Calculated properties

NaLi4Ag3F12 [Im-3, #204] / HSE06 / calculated energy band gap: 0.13 eV
K3MnPu2S6 [C2/m] / HSE06 / calculated energy band gap: 1.02 eV
Ba0.75Sr2.25GeO [Pnma], random alloy / HSE06 / calculated energy band gap: 0.62 eV
chalcopyrite CuInS2 [I-42d], on the r2SCAN structure / G0W0@r2SCAN, plus r2SCAN's shift by spin-orbit coupling / calculated energy band gap: 0.97 eV; vs observed: band gap 1.53 eV (chalcopyrite, single crystal, 300 K, spectroscopic ellipsometry)
CeYCu2O2S2 [P4mm, #99] / HSE06 / calculated energy band gap: 2.51 eV
K3CrPu3S8 [R-3m, #166] / HSE06 / calculated energy band gap: 0.57 eV
Rb3Pb2CuCl9 [P-3m1, #164] / HSE06 / calculated energy band gap: 1.13 eV
Na2Mn2RhO6 [C2/m, #12] / HSE06 / calculated energy band gap: 1.01 eV
NbVO4 [I41md, #109] / GW (G0W0@r2SCAN) / calculated energy band gap: 0.82 eV
cubic perovskite RbPbCl3 [Pm-3m, #221] / r2SCAN+rVV10 / calculated energy band gap: 2.32 eV
RbCuZrSe3 [Cmcm, #63], geometry optimized at the r²SCAN+rVV10 level / G0W0@r2SCAN / calculated energy band gap: 1.16 eV; vs observed: band gap 0.95 eV (diffuse reflectance)
bowieite (Rh2S3), r2SCAN-optimized structure / G0W0@HSE06 / calculated energy band gap: 1.03 eV; vs observed: band gap 0.8 eV (300 K, thermal activation)